Formula; Symmetry; Theory; Result; lab value
FeMnNi2Sb2; P-4m2; r2SCAN+rVV10; "maximum on-site magnetic moment 4.00 μB; J_s 0.99 T; Fermi-level spin polarization magnitude 26 %; magnetic energy difference ΔE = E_other − E_FM (lowest-energy other order) 46 meV per magnetic atom"; -
CuNb2Te4; P-3m1; r2SCAN+D4; theoretical band-gap energy 0.0 eV; -
Br6Ca5Sn; C2/m; r2SCAN+rVV10; "density 3.40 g/cc; formation energy with respect to competing phases 33 meV per atom; cohesive energy per atom 3.84 eV atom⁻¹"; -
Li2ZnTiO4; P21; PBEsol; density 3.54 g/cc; -
cubic RbClO4; F-43m; rev-vdW-DF2; V/N 18 Å³ per atom; volume 18.65 Å³/atom (diffraction)
B2LaMn2; I4/mmm; r2SCAN; V/N 15 Å³ per atom; -
Li2ZnSiO4; I-42m; r2SCAN; theoretical E_g^dir 4.88 eV; -
LiCr5S8; C2/m; r2SCAN; V/N 17 Å³ per atom; -